DFT results

With HSE, we obtain for ordered Ge0.375Si0.625C (P3m1) a theoretical direct band gap of 3.795 eV. With r²SCAN, we obtain for ordered CaSnSb0.5P0.5 (P4mm) a resistivity ρ at 300 K of 37.2 micro-ohm cm. Calculations on SnZnAs2 (P-4m2) with MGGAC yield a theoretical direct band gap of 0.942 eV. Measurements on SnZnAs2 (I-42d) find a band gap of 0.7 eV. Calculations on Sn2CGe (I-42d) with r²SCAN yield an E_form of 0.50 eV atom⁻¹. With r²SCAN, we obtain for CdSnSe2 (P4/mmm) an E_form of -0.52 eV atom⁻¹. With r2SCAN0, we obtain for GaS (R3m) (+3% biaxial strain in the (0001) plane, other dimensions held) a theoretical bandgap energy of 2.99 eV. Experimentally, GaS (3-layer polytype, R3m) has a band gap of 2.53 eV (nanostructure, optical). With PBEsol+DMFT, we obtain for Sn2ZnMnO6 (R3) a maximum long-time d-shell magnetic moment in the paramagnetic phase of 4.857 μB and a max. instantaneous d moment of 4.872 μB. With r2SCAN+D3(BJ)-ATM, we obtain for ordered LiAlS1.5Se0.5 (C2) a static εr of 6.5. Calculations on PtNb2Ta2 (Cm) (uniaxial [010] strain of +3.6%) with GGA-PBEsol (remark: without LO-TO splitting) yield a highest optical phonon frequency at Γ of 239 cm^-1. With r²SCAN, we obtain for B20 NiSi (P213) (+2.4% uniaxial deformation along [001], cell otherwise fixed) a lowest Γ-point phonon frequency excluding acoustic modes (imaginary reported as negative) of 102.9 cm^-1. Calculations on SnMgS2 (P63mc) with LDA yield a theoretical direct band gap of 1.717 eV. With AM05, we obtain for NiAs-type MgTe (remark: without LO-TO splitting) a highest optical phonon frequency at Γ of 304 cm^-1. With HSE, we obtain for ZnPt2Sc (I4/mmm) (uniaxial [100] strain of -0.75%) a volume of 15.7 A^3/atom. Calculations on ordered LaSc2In1.5Ga1.5 (I4/mmm) with GGA-PBEsol yield an E_form of -0.53 eV atom⁻¹. With PET-OMat-S (machine-learned potential), we obtain for Hf4TiTaSi4 (P4/m) a C44 of 121.9 GPa, a maximum phonon frequency at Γ (simulation cell) of 438.8 cm^-1, a ν_VRH of 0.241, a polycrystalline longitudinal sound velocity of 5.341 km s⁻¹, a transverse elastic wave velocity in the polycrystal of 3.120 km s⁻¹ and a Debye temperature from elastic constants of 398.6 K. Calculations on Li2ScGaSe4 (I-4) with r²SCAN yield a volumetric mass density of 3.693 g/cm^3, an average nearest-neighbor distance of 2.475 Å, a length of lattice vector a of 5.924 Å, a c-axis lattice parameter of 11.39 Å and a mean distance d_avg of the 4 nearest atoms from the Se site of 2.534 Å. With DD-r2SCANH, we obtain for hexagonal beta-CuCNS (applied [0001]–[1-100] shear of +3.6%) a theoretical bandgap energy of 3.83 eV. When unstrained CuCNS (P63mc) is measured, the band gap is 3.6 eV. Calculations on AuPS2 (Pm) (+2% biaxial strain in the (100) plane) with optB86b-vdW yield a lowest Γ-point phonon frequency excluding acoustic modes (imaginary reported as negative) of 89.69 cm^-1. Calculations on Bi2SrO6 (P-31m) with BLYP yield a volume of 17.4 A^3/atom. Experiment gives it a volume of 15.77 Å³/atom (diffraction). Calculations on CuIr2 (I4/mmm) with GGA-PBEsol yield a volume of 13.4 A^3/atom. With rVV10, we obtain for SnCuS3 (R-3) (uniaxial [0001] strain of -2.25%) a volume of 21.3 A^3/atom. Calculations on ordered Cd0.75Mg0.25S0.5Te0.5 (R3m) with GGA-PBEsol yield an E_form of -0.60 eV atom⁻¹. With TM, we obtain for SrSiO3 (Pm-3m) (+3% uniaxial deformation along [110], cell otherwise fixed) a theoretical direct band gap of 3.136 eV. Calculations on PdZrTe4 (P-3m1) with r²SCAN yield a volumetric mass density of 6.699 g/cm^3, an average nearest-neighbor distance of 2.805 Å, a length of lattice vector a of 4.025 Å, a c-axis lattice parameter of 12.51 Å and a mean distance d_avg of the 6 nearest atoms from the Zr site of 2.916 Å.